Computed values

Task: estimate the DFT (r2SCAN) result for YSn2N3 (I4/mmm) (remark: without LO-TO splitting).
Answer: maximum zone-center phonon frequency (no LO-TO splitting) 416 cm⁻¹

Task: estimate the DFT-PBEsol result for MgScIrSi (F-43m).
Answer: lowest ω_opt(Γ) (< 0 if imaginary) 150.7 cm⁻¹

Task: estimate the DFT (r2SCAN) result for KGaSnS4 (I-4) (+0.75% biaxial strain in the (001) plane).
Answer: calculated electronic band gap 2.9 eV
Measurements on unstrained KGaSnS4 (cubic, Pa-3) find a band gap of 2.1 eV.

Q: What does DFT (r2SCAN) give for LaAsS2 (Cm) (remark: doubtful)?
A: The total (electronic + ionic) dielectric constant is 13.

Task: estimate the DFT (r2SCAN) result for Ca2Sn3O8 (C2/m) (-1% [010] uniaxial strain) (remark: without LO-TO splitting).
Answer: maximum zone-center phonon frequency (no LO-TO splitting) 632 cm⁻¹

Task: estimate the MACE-MPA-0 (machine-learned potential) result for Mn6SiGe2 (P-62m) (remark: doubtful: it relaxed to a cell whose proportions differ from the given one's by over 8%; without LO-TO splitting).
Answer: maximum zone-center phonon frequency (no LO-TO splitting) 385 cm⁻¹

Task: estimate the PET-OMat-S (machine-learned potential) result for Pd2RhAl (P4/mmm).
Answer: lowest ω_opt(Γ) (< 0 if imaginary) 121.3 cm⁻¹

Task: estimate the SOGGA result for ZrNi2Zn3 (P6/mmm).
Answer: ρλ figure of merit for c-axis transport 8.015 10⁻¹⁶ Ω m²

Task: estimate the mBJ result for ordered Cs0.5Li0.5I (P4/nmm) (+3% [001] uniaxial strain).
Answer: calculated smallest valence-to-conduction band gap at the same k-point 5.241 eV

Task: estimate the DFT-PBEsol result for NbRhPtAg (I-4m2).
Answer: room-temperature resistivity 10 uOhm cm

Task: estimate the r2SCAN+D3(BJ)-ATM result for SrCaHf3O8 (Cm).
Answer: average ε_∞ 3.571 and zero-frequency electronic refractive index (directional average) 1.890

Task: estimate the DFT-PBEsol result for BaAg2Sn2 (I4/mmm) (under biaxial strain of -0.75% in the (100) plane).
Answer: lattice parameter c 11.28 Å, ρ_calc 7.616 g/cm3, mean nearest-neighbour distance 2.941 Å, minimum first-shell coordination distance d_min of Sn 2.760 Å, largest Sn–ligand distance in the first coordination shell 2.847 Å and perpendicular strain ε_⊥ along the (100) normal 0.513 %
Experimentally, unstrained BaAg2Sn2 (I4/mmm) has a = 4.81, c = 11.35 Å (single crystal, single-crystal X-ray diffraction). Experimentally, unstrained BaAg2Sn2 (ThCr2Si2 type, I4/mmm) has a density of 7.47 g/cm³ (X-ray density, X-ray diffraction).

Task: estimate the DFT-PBEsol result for Ba2La4SO7 (R3m).
Answer: formation energy per atom -3.1 eV per atom

Q: What does AM05 give for ordered PbGe1.5Si1.5 (Pm)?
A: The formation energy per atom is 0.3 eV per atom.

Q: What does hybrid DFT (HSE06) give for ordered SrCuSi0.5Ge0.5 (P-6m2)?
A: The calculated electronic band gap is 0.0 eV.

Q: What does DFT-PBEsol give for BeHgZn2S4 (R3m)?
A: The formation energy per atom is -0.7 eV per atom.

Q: What does AK13 give for ordered Mg0.5Cd0.5O (I-42d)?
A: The calculated electronic band gap is 2.6 eV.

Q: What does DFT (r2SCAN) give for HfTi2O6 (Cm)?
A: The directional harmonic mean hole mass ⟨1/m_h*⟩⁻¹ is 1.601 m₀.

Q: What does DFT (r2SCAN) give for GaAlNP (P3m1) (at 1.5 GPa)?
A: The change in cell volume is -1.308 %.

Task: estimate the r2SCAN+rVV10 result for Cs2SrPb2Se4 (C2/m).
Answer: formation energy per atom -1.3 eV per atom

Q: What does HSE06+D3(BJ) give for 1T-HfSe2 (P-3m1)?
A: The calculated smallest valence-to-conduction band gap at the same k-point is 2.240 eV.
Experimentally, it has a smallest direct gap of 2.02 eV (1T, reflectivity).

Q: What does PET-OMat-S (machine-learned potential) give for Ni6In2N (Fm-3m)?
A: The polycrystalline P-wave velocity is 4.910 km s⁻¹, the v_t (polycrystal) is 2.302 km s⁻¹ and the θ_D from the mean sound velocity is 335.5 K.

Task: estimate the PET-OMat-S (machine-learned potential) result for MgAgSn (F-43m).
Answer: G_H 15.70 GPa, VRH-averaged elastic modulus E 42.88 GPa, elastic stiffness coefficient c11 68.27 GPa, elastic stiffness coefficient c12 45.56 GPa, elastic stiffness coefficient c44 19.50 GPa and isotropic Poisson ratio (VRH) 0.365

Q: What does hybrid DFT (HSE06) give for Ni5Cu (P4/mmm)?
A: The net spin moment is 0.7 μ_B/atom.

Q: What does DFT-PBEsol give for ZnGeN2 (R-3m) (remark: doubtful)?
A: The total (electronic + ionic) dielectric constant is 57.

Q: What does vdW-DF2 give for IrNi2Ge4 (R-3m) (remark: doubtful: it includes the strain energy of another functional's geometry)?
A: The formation energy per atom is 0.1 eV per atom.

Task: estimate the LAK result for LuZnAsO (P4/nmm).
Answer: calculated smallest valence-to-conduction band gap at the same k-point 1.708 eV

Q: What does hybrid DFT (HSE06) give for ordered ZnGe0.5Si0.5N2 (I-42m)?
A: The calculated electronic band gap is 3.2 eV.

Task: estimate the PET-OMAD-S (machine-learned potential) result for RuRhPtAl3 (Amm2) (under biaxial strain of +3% in the (001) plane).
Answer: E_strain 23.02 meV/atom and direction-averaged in-plane stress σ_ip (positive for tension) 8.672 GPa

Task: estimate the PET-MAD-S 1.6 (machine-learned potential) result for ordered CdS0.4Se0.4Te0.2 (R3m).
Answer: lowest ω_opt(Γ) (< 0 if imaginary) 36.81 cm⁻¹

Q: What does rVV10 give for V3ZrS5Te3 (P3m1)?
A: The formation energy per atom is -0.8 eV per atom.

Q: What does DFT (r2SCAN) give for Sc2SbTe (P4/mmm)?
A: The density of states N(E) averaged over approximately E_F ± 0.2 eV is 0.491 states/eV per atom, the average Fermi velocity is 5.371 10⁵ m/s, the direction-averaged Drude plasma frequency is 4.091 eV, the in-plane Drude plasma frequency is 4.057 eV, the unscreened plasma frequency along c is 4.158 eV and the orientation-averaged ρλ product is 17.61 10⁻¹⁶ Ω m².